At the r²SCAN level, Ba2In2O5 (I-42m) shows a Bader volume averaged over Ba sites of 25.1 Å^3, a Bader volume averaged over In sites of 13.9 Å^3 and a Bader volume averaged over O sites of 15.7 Å^3.
At the r2SCAN+rVV10 level, Sr2MgPd4Bi3 (P-4m2) shows a C_abs/V of a small sphere in water (400–700 nm) of 26 μm²/μm³ and a C_abs/V of a small sphere in water (700–1350 nm) of 7.6 μm²/μm³.
At the HSE level, CuCd(AsO₄)(OH) (Pnma) shows a largest unsigned sphere-projected magnetic moment among copper sites of 0.77 Bohr magnetons.
According to r²SCAN, La₁₀ZnSi₅ (Fmm2) has a formation energy per atom of -0.6 eV atom⁻¹.
At the r²SCAN level, LiCa₂CoH₆ (Fm3̄m) shows a maximum sphere-projected spin moment of 1.42 Bohr magnetons.
At the r2SCAN+rVV10 level, GeS2 (Ibam) shows a cell volume per atom of 26 Å^3/atom. Measurements on GeS2 (I-42d) find a volume of 22.88 Å³/atom (diffraction).
According to r²SCAN, La₈IrGa₂ (C2/m) has an energy width ΔE of the hyperbolic window of 0.00 eV and an avg. Im ε_inter for λ from 800 to 2500 nm of 48.
At the r²SCAN level, K₃LaSb₂O₆ (P3̄m1) shows a slope of Eg versus pressure of 7.4 meV/GPa, a computed band-gap deformation potential dE_g/d ln V of -0.28 eV, a computed change in the smallest direct energy gap per unit volumetric strain of -0.06 eV and an incompressibility K of 37.8 GPa.